DFT results

## BaAuSeF (space group P4/nmm), on the lattice of BaAgSeF
r²SCAN results
average electron effective mass: 0.30 mₑ

## monoclinic Ag1 C1 N1 S1 (space group C2/c, no. 15), -1.5% biaxial strain in the (100) plane
GGA-PBEsol results
remark: doubtful: it relaxed to a cell whose proportions differ from the given one's by over 8%
average electron effective mass: 0.71 mₑ

## tetragonal Na2 S4 Sn1 Zn1 (space group I4̄2m, no. 121)
GGA-PBEsol results
hole effective mass m_h* harmonically averaged over directions: 1.550 mₑ
median optical excitation energy: 5.719 eV

## orthorhombic Pt3 Ta2 (space group Cmcm, no. 63)
r²SCAN results
ΔE_f: -0.69 eV per atom

## Nb2MoO8 (space group Cmm2), -2.4% uniaxial strain along [010]
r²SCAN results
strain energy: 7.760 meV/atom
uniaxial stress σ (positive in tension): -7.130 GPa

## triclinic C₂₂H₁₀Cl₄N₂ (space group P1̄, no. 2), at 4 GPa
r2SCAN+D3(BJ) results
longest H bond length in the first coordination shell: 1.083 Å
relative volume change: -16.43 %

## orthorhombic Ag2 Hg1 S2 Se2 Sn1 (space group Fmm2, no. 42)
HSE06 results
remark: doubtful
median optical excitation energy: 4.546 eV

## orthorhombic iron distannide (space group Fddd, no. 70)
PET-OMat-S (machine-learned potential) results
ΔE_f: 0.00 eV per atom

## tetragonal Bi1 Ga2 Mg5 (space group I4/mmm, no. 139), +0.8% biaxial strain in the (001) plane
r²SCAN results
calculated band-gap energy: 0.00 eV

## cubic perovskite BZO
HSE06 results
calculated band-gap energy: 4.75 eV
experiment: band gap 4.97 eV (powder, 295 K, diffuse reflectance)

## LaCoAs (space group I41md)
HSE06 results
remark: doubtful: a missing or small moment may come from starting with too little spin, or none
D(E) averaged from about 0.2 eV below to about 0.2 eV above E_F: 0.413 states/eV per atom

## orthorhombic Mg3 Se2 Te3 Zn2 (space group Imm2, no. 44)
DD-r2SCANH results
calculated band-gap energy: 3.12 eV

## hexagonal Bi2 Fe1 Nb6 (space group P6̄2m, no. 189)
MACE-MPA-0 (machine-learned potential) results
modulus of rigidity (Hill average): 50.41 GPa
Young's modulus E in the Hill approximation: 137.3 GPa
elastic constant C11: 233.1 GPa
elastic constant C12: 153.6 GPa
elastic constant C13: 129.7 GPa
elastic constant C33: 206.8 GPa

## orthorhombic As3 Ga4 In1 P2 (space group Imm2, no. 44)
GGA-PBEsol results
ΔE_f: -0.30 eV per atom

## rhombohedral Ag1 As2 K4 Rb1 (space group R3̄m, no. 166)
GGA-PBEsol results
ΔE_f: -0.34 eV per atom

## Mg2TeO5 (space group Cmcm)
SCAN results
calculated band-gap energy: 2.94 eV